Simulation summary

Q: What does PBEsol+D3 give for SOI₂ (#11)?
A: The computed min. direct gap is 1.160 eV.

Task: estimate the HSE06 result for Sn₃ZnO₄ (#99).
Answer: computed min. direct gap 1.774 eV

Task: estimate the HSE06 result for BiScCa₂O₆ (#225).
Answer: computed min. direct gap 4.179 eV and hole conductivity effective mass (directional harmonic mean) 1.158 m_0

Q: What does MS2 give for Al₄Ga₂P₃Sb₃ (#115) (P4̄m2 configuration, 22% heteroatomic pairs)?
A: The computed min. direct gap is 0.818 eV.

Task: estimate the B3LYP result for Hg₂CdS₂Se (#5).
Answer: computed min. direct gap 2.113 eV

Task: estimate the HSE06 result for TaKN₂ (#227).
Answer: computed min. direct gap 2.367 eV and median photon energy of the optical transitions 5.699 eV
As measured, TaKN2 (Pbca) has a band gap of 2.5 eV (powder, diffuse reflectance).

Task: estimate the HSE06 result for YBrClI (#2).
Answer: computed min. direct gap 3.576 eV

Task: estimate the BEEF-vdW result for PbH₃BCl₅NSi (#11).
Answer: computed min. direct gap 4.664 eV

Q: What does HSE06 give for KRb5Au2Br4 (C2/m)?
A: The computed min. direct gap is 3.779 eV, the shear modulus (VRH average) is 6.12 GPa, the E_VRH is 15.57 GPa, the Voigt-Reuss-Hill Poisson ratio ν_VRH is 0.273, the longitudinal wave velocity of the polycrystalline aggregate is 2.258 km/s and the transverse wave speed cT in a polycrystalline solid is 1.262 km/s.

Task: estimate the B3LYP result for KTaO3 (Pm-3m).
Answer: computed min. direct gap 4.497 eV, shear modulus (VRH average) 130.9 GPa, E_VRH 322.6 GPa, C11 436.4 GPa, C12 83.28 GPa and C44 107.0 GPa
When it is measured, the smallest direct gap is 4.35 eV (single crystal, spectroscopic ellipsometry), the shear modulus is 124 GPa, the Young's modulus is 316 GPa, the C11 is 393.6 GPa, the C12 is 103 GPa (cubic, single crystal, 298 K) and the C44 is 109 GPa (cubic, single crystal, 298 K).

Q: What does HISS+SOC give for C₆H₁₄N₂Te₁₀ (#2) ([100] axis strained uniaxially by -2.4%)?
A: The computed min. direct gap is 1.533 eV.

Task: estimate the rVV10 result for xenon (#225) (P = 4 GPa).
Answer: computed min. direct gap 6.130 eV
Experiment gives Xe (solid, Fm-3m) at ambient pressure a band gap of 9.3 eV (55 K).

Task: estimate the PBEsol result for Tl₃AsS₃ (#160) (ε_biax = +0.8% in the (0001) plane).
Answer: computed min. direct gap 0.729 eV

Q: What does HSE06+D3 give for Hf4SnS3Se7 (P3m1) (+0.8% uniaxial strain along [1-100])?
A: The computed min. direct gap is 1.915 eV, the total energy per atom referenced to zero strain is 0.545 meV per atom and the axial stress under uniaxial loading (tensile positive) is 0.934 GPa.

Q: What does HSE06 give for ZnSnSe₂ (#186)?
A: The computed min. direct gap is 1.160 eV and the hole conductivity effective mass (directional harmonic mean) is 0.368 m_0.

Task: estimate the HSE06+D3 result for arsenic pentachloride (#12).
Answer: computed min. direct gap 2.316 eV

Q: What does LDA give for VNa₂CsO₄ (#121)?
A: The computed min. direct gap is 3.724 eV.

Task: estimate the GW (G0W0@HSE06) result for Ti₃Br₂Cl₄ (#156).
Answer: computed min. direct gap 1.289 eV

Q: What does SCAN0 give for AlGaN2 (P3m1) (-2.4% uniaxial strain along [11-20])?
A: The computed min. direct gap is 4.715 eV.

Q: What does MS2 give for bcc SF6 (Im-3m) (at 2 GPa)?
A: The computed min. direct gap is 7.629 eV.

Task: estimate the M05-2X result for Sb2Te3 (P-3m1) (+3% uniaxial strain along [1-100]) (remark: doubtful).
Answer: computed min. direct gap 2.418 eV

Q: What does mBJ give for Al₂Ga₃P₂Sb₃ (#119) (sheared by +1.5% between the [110] and [001] axes)?
A: The computed min. direct gap is 0.940 eV.

Q: What does evGW@r2SCAN give for Al₈GaInAs₄P₆ (#6) (ε_biax = +0.75% in the (001) plane)?
A: The computed min. direct gap is 2.154 eV.

Q: What does HSE06 give for Co₅Ta₄P₅ (#82) (P = 4 GPa)?
A: The computed min. direct gap is 2.010 eV.

Q: What does r²SCAN give for C₁₅H₁₀Se₂ (#2)?
A: The computed min. direct gap is 1.197 eV.

Q: What does HSE06 give for silver tetrathiophosphate (#121) (ε_biax = -3% in the (001) plane, all other strains zero)?
A: The computed min. direct gap is 2.693 eV, the total energy per atom referenced to zero strain is 15.77 meV per atom and the ⟨σ∥⟩ (tension positive) is -4.023 GPa.
Experimentally, unstrained Ag3PS4 (Pmn21) has a band gap of 2.43 eV (powder, diffuse reflectance).

Q: What does TASK give for Ag₂CaS₂ (#164)?
A: The computed min. direct gap is 1.978 eV.

Q: What does GLLB-SC give for Al₂Ga₅InP₂As₆ (#42) (ε_biax = -3% in the (001) plane)?
A: The computed min. direct gap is 1.614 eV.

Q: What does PBE0 give for Cd₂Mg₂Cs₄Sb₃As (#42) (P = 1.5 GPa)?
A: The computed min. direct gap is 1.637 eV.

Q: What does rVV10 give for C₄H₂N₂O₄ (#14) (P = 6 GPa)?
A: The computed min. direct gap is 1.884 eV.

Task: estimate the HSE12 result for YSb₂O₄Cl (#123).
Answer: computed min. direct gap 2.736 eV

Task: estimate the HSE06 result for Ca5Bi2O2 (P4/mmm) (+3.6% biaxial strain in the (001) plane).
Answer: computed min. direct gap 1.585 eV, median photon energy of the optical transitions 4.493 eV, total energy per atom referenced to zero strain 22.59 meV per atom and ⟨σ∥⟩ (tension positive) 4.002 GPa